First-principles data

Sr5La5CuNi4O20 [P1], interstitial Cl by r2SCAN → net spin moment change of the simulation cell after inserting one chlorine atom 1 μB
tetragonal MnFe$_{4}$B$_{2}$P [I4/mcm] by r2SCAN → maximum magnetic moment on an individual atom 2.69 μB, saturation magnetic polarisation J$_{s}$ 1.67 T, abs(P(E$_{F}$)) 23 %, energy of the lowest non-ferromagnetic order relative to the ferromagnetic state 25 meV per magnetic atom [expt.: MnFe4B2P (alloy, tetragonal Cr5B3 type, I4/mcm): saturation moment per atom = 0.9387 μB (5 K, SQUID magnetometry)]
orthorhombic lanthanum indate by DD-r²SCANH with spin-orbit coupling → DD-r²SCANH direct–fundamental gap difference E$_{g}$,dir − E$_{g}$ 0.00 eV
tetragonal Be$_{2}$GeSiN$_{4}$ [I$\bar{4}$] by r2SCAN → G 170 GPa, Young's modulus 407 GPa
monoclinic scandium iridium oxide (ScIrO$_{4}$) [P2$_{1}$/c], Al interstitial by r2SCAN (remark: may include the filling of a band) → binding energy for single-Al insertion 5.42 eV, single-Al insertion potential 1.81 V
orthorhombic cadmium beryllium selenide (CdBeSe$_{2}$) [Pna2$_{1}$] by evGW0 from r²SCAN → evGW0 direct band gap 3.38 eV
cubic CaIn$_{2}$O$_{4}$ (calcium indate) [Fd$\bar{3}$m] by r²SCAN for the defects, against the other code's G0W0 band edges → p-type pinning level above the G0W0 valence band edge 2.52 eV, n-type Fermi-level limit below the G₀W₀ conduction band edge -0.41 eV
SrHfAs2 [R-3m] by r²SCAN+rVV10 → theoretical density 7.10 g/cm^3, energy relative to the most stable decomposition products -104 meV atom⁻¹, cohesive energy (E$_{coh}$) 5.03 eV per atom, density of states at the Fermi energy 0.10 per eV per atom
orthorhombic barium cadmium oxide (BaCdO$_{2}$) [Pnma], (001) facet by r2SCAN → surface energy σ 0.9 J m-2
Ba2CrTaO6 [P63/mmc] by a search for hops corrected in HSE06 (with a learned potential, which alone relaxed some or all structures) (remark: here with no correction for the supercell's size) → HSE06 migration energy for vacancy-mediated O diffusion along the most favorable pathway 1.38 eV
tetragonal ZnIn$_{2}$GeN$_{4}$ [I$\bar{4}$2m] by evGW0 → theoretical energy gap 1.7 eV
tetragonal zirconium copper phosphide (Zr$_{4}$CuP) [P4/mcc] by r2SCAN → bulk modulus B 127 GPa
tetragonal lutetium lead carbide (Lu$_{4}$Pb$_{2}$C) [I4/mmm] by r2SCAN → E$_{surf}$ for the lowest-energy termination of the most easily formed face 0.64 J m-2, work function of the most stable termination of the lowest-energy surface 3.48 eV
orthorhombic vanadium tungsten manganese boride (VW$_{2}$MnB$_{4}$) [Pmm2], (001) facet by RPBE → RPBE molecular adsorption energy of N$_{2}$ -0.18 eV
chalcopyrite copper aluminum sulfide by r2SCAN → high-frequency dielectric constant ε$_{∞}$ (r2SCAN) 5.98
monoclinic tin molybdenum oxide (SnMoO$_{2}$) [C2/m], (001) facet by r2SCAN (remark: on the O side of (001), next to Mo and O) → dissociative adsorption barrier of gas-phase H$_{2}$ (r2SCAN) 0.963 eV, dissociative chemisorption energy of H$_{2}$ with fragments on neighbouring sites at the r²SCAN level 0.36 eV, TS energy for H$_{2}$ bond scission calculated with the r2SCAN meta-GGA 0.96 eV